Simulation summary

ScBa2NbO6 (space group P4/mmm), -1.6% biaxial strain in the (001) plane by MACE-MPA-0 (machine-learned potential) => V/N 14 Å3/atom
NiHg4 (space group Im-3m), P = 1.5 GPa by PET-OMat-S (machine-learned potential) => V/N 23 Å3/atom
WMo2 (space group Fmmm), -1.5% (001) biaxial strain by EAM (force field) => V/N 15 Å3/atom
Fe3GaBi (space group R-3m), -0.8% (0001) biaxial strain by PET-OMat-S (machine-learned potential) => V/N 15 Å3/atom
L12 Pt3Ga (space group Pm-3m) by r2SCAN => V/N 15 Å3/atom [measured: Pt3Ga (P4/mbm): volume 14.76 Å³/atom (diffraction)]
zinc gallium sulfide (ZnGa2S4) (space group Fd-3m) by PBEsol => V/N 18 Å3/atom
Sc2Ni2N3Cl3 (space group P-6m2) by SevenNet-l3i5 (machine-learned potential) => V/N 15 Å3/atom
ordered In0.5Ga0.25Al0.25Sb (space group Pm) by PBEsol => V/N 32 Å3/atom